Cs4Au2AsP [Amm2], -2.4% uniaxial strain along [100]; GLLB-SC; calculated minimum vertical band gap: 2.214 eV
TeSe3O8 [Pm], +1% uniaxial strain along [010]; HSE06+D3(BJ); calculated minimum vertical band gap: 4.820 eV; 50th-percentile optical transition energy: 8.113 eV
SrSb₄O₆Br₂ [#139], +1.5% (001) biaxial strain; HISS+SOC; calculated minimum vertical band gap: 1.821 eV
β-cristobalite SiO₂ [#122]; AM05; calculated minimum vertical band gap: 5.904 eV; vs experiment: SiO2 (P42/mnm): optical gap 8.75 eV (single crystal, 290 K, optical absorption threshold)
CaRhO6Br [P312], -2.4% biaxial strain in the (0001) plane; B1WC; calculated minimum vertical band gap: 2.767 eV
C2H6Zn [P21/c]; r²SCAN+D3(BJ)-ATM+SOC; calculated minimum vertical band gap: 4.920 eV
Ge2Bi2Se5, sheet; DFT-HSE06; calculated minimum vertical band gap: 1.149 eV
chalcopyrite ZnSnAs2 [I-42d], +1.5% biaxial strain in the (001) plane, other dimensions held; DFT-HSE06; calculated minimum vertical band gap: 0.500 eV; E(ε) − E(0): 4.566 meV atom⁻¹; mean biaxial stress (tension positive): 1.931 GPa; vs experiment: unstrained ZnSnAs2 (I-42d): band gap 0.67 eV
C₄H₁₂F₄O₂S₂Sn₂ [#2], under 4.5 GPa pressure; r²SCAN+D3(BJ); calculated minimum vertical band gap: 4.279 eV
CsSrCaO₆Br [#146]; DSH; calculated minimum vertical band gap: 5.306 eV
C₆H₁₂N₂O₄ [#2]; HSE06+D3; calculated minimum vertical band gap: 4.941 eV
CaHOBr [#186]; DFT-HSE06; calculated minimum vertical band gap: 5.802 eV; orientationally averaged effective hole mass (harmonic average): 1.028 m_0
RbNa₂Au₃BiAs [#160]; AM05; calculated minimum vertical band gap: 0.403 eV
C₇H₅BrSe₂ [#4]; DD-r²SCANH; calculated minimum vertical band gap: 2.576 eV
Sc₆SiC₂I₆ [#12]; HSE06+D3(BJ); calculated minimum vertical band gap: 1.137 eV
BeCd₃Te₄ [#115]; EV93; calculated minimum vertical band gap: 1.556 eV
La₃YLu₂O₉ [#156], +1.5% uniaxial deformation along [0001]; WC; calculated minimum vertical band gap: 3.828 eV
Cu₄Cd₂HfSnS₈ [#38], +1.6% uniaxial deformation along [100]; DFT-HSE06; calculated minimum vertical band gap: 1.648 eV; E(ε) − E(0): 1.088 meV atom⁻¹; σ_uniaxial (tensile > 0): 1.117 GPa
CaS₂ [#15]; DFT (LDA); calculated minimum vertical band gap: 1.244 eV
Y2STeH2 [P-3m1], on the lattice of La2STeH2; PBEsol+SOC; calculated minimum vertical band gap: 1.437 eV
Li₅HCl₄ [#139]; DFT-HSE06; calculated minimum vertical band gap: 5.812 eV
Al3InP4S12Se4 [P1]; DFT-HSE06; calculated minimum vertical band gap: 3.262 eV; orientationally averaged effective hole mass (harmonic average): 0.961 m_0; 50th-percentile optical transition energy: 7.131 eV
La₂Hf₂O₇ [#4]; DFT-PBEsol; calculated minimum vertical band gap: 4.276 eV
SrAg2GeS4 [Pmn21], -1.5% biaxial strain in the (100) plane; DFT-HSE06; calculated minimum vertical band gap: 2.733 eV; E(ε) − E(0): 1.234 meV atom⁻¹; mean biaxial stress (tension positive): -0.408 GPa